Calculated properties

| Compound | Symmetry | Case | Method | Remark | Computed band gap [eV] | experiment |
|---|---|---|---|---|---|---|
| Cu2BeSiS4 | I-42m | - | DD-r2SCANH with spin-orbit coupling | - | 2.91 | - |
| double perovskite La2NiPtO6 | - | - | HSE06 | - | 3.54 | - |
| Mg4Rh2CuAgSb4 | Pc | - | r2SCAN+rVV10 | - | 0.00 | - |
| Rh16(BO3)15(NO3) | R3 | - | B3LYP | - | 2.72 | - |
| Li2Mg3SnP4 | I-42m | - | r2SCAN | - | 1.64 | - |
| Ag4Zn7Al4GeTe16 | P-4 | - | G0W0 with spin-orbit coupling | - | 1.25 | - |
| Nd2O2(CN2) | P-3m1 | - | HSE06 | 4f levels left out | 4.98 | - |
| Rh2O3 | Ia-3 | - | HSE06 | - | 1.91 | Rh2O3 (I, R-3c): band gap 1.4 eV |
| Cd11Zn4InNTe15 | Cm | NM calculation | HSEsol | - | 1.18 | - |
| Ge7Se12F4 | I-4 | - | HSE06+D3 | - | 2.12 | - |
| Ca3Ru4Si4 | I4/mmm | - | r2SCAN | - | 0.00 | - |
| CsZn2AlTe4 | Ima2 | - | HSE06+D3 | - | 2.91 | - |
| TaOI3 | P21/m | - | r2SCAN+rVV10 | - | 1.72 | - |
| CaSO3 | P-3 | - | HSE06 | - | 4.30 | - |
| CsYO2 | P63/mmc | - | HSE06 | - | 4.24 | - |
| Rb2SnTe3 | C2/m | - | HSE06 | - | 1.28 | - |
| SnSe2 | R-3m | - | r2SCAN+rVV10 | - | 0.54 | SnSe2 (trigonal, P-3m1): band gap 0.97 eV |
| CuNbO4 | P2/c | - | HSE06 | - | 1.97 | - |
| ZnSc2Se4 spinel | - | - | evGW0 | - | 1.72 | band gap 1.33 eV (powder, band-to-band photoluminescence peak) |
| Ba12Sr4Ca7BeMo8O48 | Cm | - | HSE06 | - | 3.61 | - |
| In6Ga7BiP14 | R3 | - | r2SCANh | - | 0.91 | - |
| Gd3LuTi4O14 | C2 | - | r2SCAN | - | 3.27 | - |
| Li2Mg2Hf3N6 | R-3m | - | r2SCAN | - | 1.79 | - |
| ordered Mg0.5Cd0.25Zn0.25Se | I-42m | - | HSE06 | - | 2.72 | - |
| ScHfCo2Si2 | Pmn21 | - | r2SCAN | - | 0.00 | - |
| AlGeTe | P-3m1 | - | HSE06 | - | 1.32 | - |
| TlHfO(AsO4) | P21/c | - | HSE06 | - | 4.88 | - |
| ordered Hf0.25Zr0.75SnO3 | P1 | - | HSEsol | - | 2.67 | - |
| ZnBe2Se3 | Cc | - | r2SCAN | - | 3.12 | - |
| SnB2O4 | Ama2 | - | HSE06 | - | 4.64 | - |
| Cs6Cu12ScTi2Mo2ReTe8Se12S4 | Pm | - | r2SCAN | - | 0.10 | - |
| K2PtC2 | P-3m1 | - | HSE06 | - | 1.62 | - |